Simulation summary

Bi2Hg2TaO4F4 (P21/c)
functional: r2SCAN+rVV10
average volume per atom: 15 Å3/atom

rhombohedral CoNi2Sb3 (R-3c)
functional: LDA
mass density: 9.28 g/cc
decomposition energy (negative if stable): -2 meV per atom
D(EF): 0.62 per eV per atom

orthorhombic CsCuO (Cmcm), temperature: 300
functional: r2SCAN+U
largest eigenvalue of κ_lat (r2SCAN+U, phonon BTE, T = 300 K): 2.24 W/mK
average κL at 300 K without isotope scattering (r2SCAN+U, phonon BTE): 1.40 W/mK
r2SCAN+U BTE 4ph share of heat-carrying phonon scattering at T = 300 K: 18.5 %
MFP above which phonons contribute half of κL at 300 K from the Boltzmann transport equation with r²SCAN+U: 6.5 nm
κph,a (300 K, r2SCAN+U BTE): 1.13 W/mK
b-axis lattice thermal conductivity κl at T = 300 K from Boltzmann transport theory at the r²SCAN+U level: 0.79 W/mK

tetragonal BeGeN2 (P-4m2)
functional: evGW0 from r2SCAN
minimum vertical QP gap in eigenvalue-only self-consistent GW with fixed W (evGW0): 5.05 eV
measured: BeGeN2 (Pmc21): band gap = 4.9 eV (powder, diffuse reflectance)

SnGe2Si (I-42d)
functional: HSE06
largest eigenvalue of the κl tensor at 300 K (HSE06 + BTE): 31.46 W/mK

tetragonal Mo2Tc (I4/mmm)
functional: r²SCAN
current spin polarization P (majority minus minority): 0.00 %
smallest principal plasma frequency: 8.03 eV
ħω_p (largest principal component): 8.66 eV
resistivity × mean free path (ρλ): 5.2 10⁻¹⁶ Ω m²
resistivity × electron MFP, best axis: 4.9 10⁻¹⁶ Ω m²
ρλ figure of merit along the least favorable axis: 5.9 10⁻¹⁶ Ω m²

Ca2Au5Zn5 (Pmmm)
functional: the Boltzmann equation for a metal (r2SCAN, scaled by Ziman's formula, with PBEsol's spin-orbit correction)
Ziman resistivity ρe-ph at T = 77 K (r²SCAN plus SOC correction, if any): 4.74 micro-ohm cm

monoclinic K3AgAl4O8(011) surface (P2_1/c)
functional: r2SCAN+rVV10
surface energy σ: 1.2 J m⁻²

orthorhombic Ge2ON2 (Cmc2_1)
functional: r²SCAN
K0: 85 GPa

orthorhombic YbTa2O6(201) surface (Pnma)
functional: r²SCAN
surface energy σ: 1.1 J m⁻²

orthorhombic Na2TlW2Mo2O12 (Pmma)
functional: r²SCAN
K0: 219 GPa

hexagonal Ca2Cu9Au(21-30) surface (P-6m2)
functional: r²SCAN
surface energy σ: 1.3 J m⁻²